PbBr2 (P-3m1) by r²SCAN+rVV10 => energy of formation -1.0 eV per atom [measured: PbBr2 (Pnma): formation enthalpy -278.7 kJ/mol (standard enthalpy quoted from a thermochemical table)]
CuSi2O5 (Pbam) by r²SCAN+U+rVV10 => energy of formation -2.5 eV per atom
ScFeGe (P-62m, #189) by r2SCAN => energy of formation -0.6 eV per atom
Ce4FeCo3Si4 (P-42m, #111) by r2SCAN => volume 19 Å³ per atom
IrPt3Si2 (Pmmm), (010) surface by r2SCAN => surface energy 2.0 J/m²
Cs3Mg2ZnAs3 (C2/m, #12) by r²SCAN+rVV10 => energy of formation -0.8 eV per atom
Sr2Si5N8 (Pmn21) by r2SCAN => volume 12 Å³ per atom
Sc6Nb3C8 (P-1, #2) by r2SCAN => shear modulus 136 GPa, Young's modulus 325 GPa
PbCe2ThGe4O16 (C2, #5) by r2SCAN => net moment 0.0 μB per atom
KY4Th3As6Te2 (R-3m, #166) by r²SCAN, for its lowest face => surface energy 0.49 J/m², work function 0.78 eV
Fe2Ni7 (P-31m, #162) by r2SCAN => largest atomic moment 2.99 μB, magnetisation 1.28 T, size of the spin polarisation at Fermi level 65 %, lead of parallel spins over the best other order 34 meV per magnetic atom
Zr5As3O (P6_3/mcm, #193), (11-22)-oriented surface by r2SCAN => surface energy 1.2 J/m²